Calculated properties

[BLYP] WTe2 (Pmn21) (remark: it relaxed far from the starting structure; without LO-TO splitting): highest zone-center phonon frequency = 220 cm⁻¹
[B3LYP] spinel ZnGa2O4 (remark: without LO-TO splitting): highest zone-center phonon frequency = 698 cm⁻¹ [experiment: highest zone-centre phonon = 714 cm⁻¹ (Raman)]
[revPBE] Bi2MnTe4 (R-3m) (remark: it relaxed far from the starting structure; without LO-TO splitting): highest zone-center phonon frequency = 144 cm⁻¹
[HSE06+D3] CsCl-type CsBr (Pm-3m) (remark: without LO-TO splitting): highest zone-center phonon frequency = 77 cm⁻¹ [experiment: highest zone-centre phonon = 76.39 cm⁻¹ (measured phonon dispersion)]
[vdW-DF2] m-LaVO4 (remark: without LO-TO splitting): highest zone-center phonon frequency = 841 cm⁻¹ [experiment: highest zone-centre phonon = 881 cm⁻¹ (monazite, infrared)]
[DFT (PBEsol)] B1 AgF (remark: without LO-TO splitting): highest zone-center phonon frequency = 189 cm⁻¹ [experiment: zone-centre TO phonon = 5.1 THz (NaCl structure)]
[r²SCAN+rVV10] zinc-blende ZnSe (remark: without LO-TO splitting): highest zone-center phonon frequency = 209 cm⁻¹ [experiment: highest zone-centre phonon = 205 cm⁻¹ (zinc blende, powder, 300 K, Raman scattering)]
[r²SCAN+D3] spinel ZnCr2S4 (Fd-3m) (remark: D3 may have made this false; without LO-TO splitting): highest zone-center phonon frequency = 393 cm⁻¹
[B3LYP] rock-salt RbBr (remark: without LO-TO splitting): highest zone-center phonon frequency = 75 cm⁻¹ [experiment: RbBr (Fm-3m): highest zone-centre phonon = 88 cm⁻¹ (film, far-infrared transmission)]
[AM05] chalcostibite CuSbS2 (remark: without LO-TO splitting): highest zone-center phonon frequency = 338 cm⁻¹ [experiment: CuSbS2 (orthorhombic chalcostibite, Pnma): highest zone-centre phonon = 332 cm⁻¹ (film, Raman spectroscopy)]
[revPBE+D3] tetragonal KCuF3 (I4/mcm) (remark: without LO-TO splitting): highest zone-center phonon frequency = 453 cm⁻¹
[HSEsol] Na2Ti3O7 (P21/m) (remark: without LO-TO splitting): highest zone-center phonon frequency = 947 cm⁻¹